DFT results

La2N2Se (C2/c) (at 300 K) was studied in r2SCAN, where its frequency below which phonons contribute 50% of κ<sub>L</sub> equals 56 cm-1 and its frequency below which phonons contribute 90% of κ<sub>L</sub> equals 171 cm-1.

hexagonal KLiBeF<sub>4</sub> (P6<sub>3</sub>) was studied in r2SCAN, where its static ε<sub>r</sub> equals 4.9.

Within r2SCAN, monoclinic SnIrS (P2<sub>1</sub>/c) (temperature: 600 K) is found to have a third- to second-order force ratio F<sub>3</sub>/F<sub>2</sub> in percent at classical thermal displacements of 21, a 100 × τ<sub>4ph</sub>⁻¹/τ<sub>total</sub>⁻¹ for heat-carrying modes of 6 and a wave-like tunneling share of κ<sub>L</sub> in percent of 2.

tetragonal Cs<sub>2</sub>TeI<sub>4</sub>Br<sub>2</sub> (I4/mmm) was studied in r²SCAN+rVV10 (remark: has imaginary modes; without LO-TO splitting), where its highest-frequency Γ mode without LO–TO splitting equals 182 cm-1.

Within r²SCAN + spin-orbit coupling, monoclinic Ba<sub>5</sub>Bi<sub>2</sub>O<sub>2</sub> (C2/m) (remark: The undoped crystal's own electrons and holes change the coefficient by 10 μV/K or more up to 10¹⁹ per cm³ at 900 K, and the second set's often at heavier doping and lower temperature too. Those values hang on the gap, and on giving electrons and holes the same relaxation time. r2SCAN usually makes a gap too narrow. HSE06 gives these bands a gap of 1.11 eV) is found to have an intrinsic electrical conductivity divided by the relaxation time at 600 K of 0.00077 ×10¹⁸ per Ω m s and an intrinsic electrical conductivity divided by the relaxation time at 900 K of 0.030 ×10¹⁸ per Ω m s.

T′-Sm<sub>2</sub>CuO<sub>4</sub> (I4/mmm) was studied in r²SCAN and HSE06, where its maximum polar LO phonon wavenumber equals 649 cm-1.

Within r2SCAN, Li5BiO5 (C2/m) is found to have a NLO coefficient d<sub>powder</sub> of 0.00 pm/V and a max. d<sub>SHG</sub> (all polarizations parallel) of 0.00 pm/V.

monoclinic AgSn<sub>2</sub>As<sub>3</sub> (Cc) (temperature: 600 K) was studied in r²SCAN+rVV10, where its third- to second-order force ratio F<sub>3</sub>/F<sub>2</sub> in percent at classical thermal displacements equals 28 and its 100 × τ<sub>4ph</sub>⁻¹/τ<sub>total</sub>⁻¹ for heat-carrying modes equals 34.

Within HSE06 + spin-orbit coupling, p-type carriers in monoclinic PtGeS<sub>3</sub> (C2/m) is found to have a S at carrier concentration 1e+18 cm⁻³ and T = 600 K of 598 μV/K, a S at carrier concentration 1e+19 cm⁻³ and T = 600 K of 401 μV/K, a S at carrier concentration 1e+20 cm⁻³ and T = 600 K of 209 μV/K and a S at carrier concentration 1e+21 cm⁻³ and T = 600 K of 69 μV/K.

Within r²SCAN+rVV10, hexagonal WSe<sub>2</sub> (P6<sub>3</sub>mc) is found to have a max. phonon frequency of 311 cm-1, a centroid of the phonon DOS of 190 cm-1, a T<sub>D</sub> derived from the average phonon frequency of 364 K, a largest phonon band gap of 30 cm-1, an E<sub>ZPE</sub> of 35.3 meV per atom and a specific heat at constant volume at 298 K of 0.203 J g⁻¹ K⁻¹. As measured, WSe2 (P63/mmc) has a Debye temperature of 235 K (polycrystal, calorimetric, relaxation calorimetry).

chalcopyrite CuBSe2 (I-42d) was studied in r²SCAN + spin-orbit coupling, where its thermoelectric power of the undoped crystal at 900 K equals -310 μV/K.

Within r²SCAN+rVV10, monoclinic BiSe<sub>2</sub> (C2/m) (temperature: 300 K) is found to have a median velocity of phonons carrying heat along the worst-conducting direction of 1.0 km s⁻¹ and a median relaxation time τ of the heat carriers in the most thermally resistive direction of 21 ps.